Simulation summary

AlSe in C2/m, No. 12, 2D slab, 3 layers by r2SCAN+D3(BJ) -> cleaving energy 0.24 J/m²
wurtzite AlP(10-10) surface in P63mc, No. 186, 10.0 Å film by DFT-PBEsol -> surface energy γ 0.87 J/m²
Al2TeSe, 2D slab by DFT-r2SCAN (remark: doubtful) -> ionization potential 5.59 eV
ZrLi4O4 in Cmcm, No. 63, N_{O} defect (site 1 of 2), 12.5% N by DFT-PBEsol -> unit-cell edge length a 8.279 Å, b 7.413 Å, lattice constant c 6.336 Å, ⟨d_NN⟩ (dopant site, 5-fold coordination) 2.097 Å, volume change per atom 2.026 %
LiGaGe in P63mc by MACE-MPA-0 (machine-learned potential) -> formation energy from the elements -0.25 eV atom⁻¹
In in Im-3m, (001) surface, 7.6 Å film by DFT-PBE -> density of electronic states g(E) within roughly 0.2 eV on either side of the Fermi level 0.410 states/eV per atom
ZnMg3F8 in Immm, No. 71 by DFT-PBEsol -> mass per unit volume 3.622 g/cc, avg. NN distance r_NN 1.992 Å, unit-cell edge length a 6.153 Å, b 6.568 Å, lattice constant c 6.586 Å, average bond length from Zn to its 6 closest atoms 2.036 Å
GaIn3Li4Se8 in R3m, No. 160 by MACE-MPA-0+D3(BJ) (machine-learned potential) -> C44 11.13 GPa, Γ-point frequency of the computational cell's topmost phonon branch 434.3 1/cm, excess enthalpy over a mechanical mixture of R3m LiInSe2 and R3m LiGaSe2 0.504 meV/atom, ν (Hill average) 0.337, speed of sound (longitudinal, polycrystalline) 3.524 km/s, speed of sound (shear waves, polycrystal) 1.748 km/s
CdSb(001) surface in Pbca, No. 61, 13.1 Å film by DFT-r2SCAN -> CBM depth below vacuum 3.95 eV
GaAl3O6 in R3, Ge substituting for Al (site 2 of 3), 1 in 12 by DFT-PBEsol -> computed largest energy gap near the Fermi level 3.346 eV, computed ε(lowest unoccupied) − ε(highest occupied) 0.000 eV; vs measured: GaAl3O6 (alloy, R-3c): band gap 7.88 eV (film, XPS energy-loss onset)
baddeleyite TiO2(001) surface, 12.3 Å film by DFT-HSE06 -> ionization potential 8.60 eV; vs measured: TiO2 (P42/mnm): ionisation energy 7.36 eV (single crystal, (001) face, photoelectron spectroscopy)
NbTiCN(11-20) surface in R3m, No. 160, 4.6 Å film by DFT-PBE (remark: doubtful: it includes the strain energy of another functional's geometry) -> surface energy γ 2.98 J/m²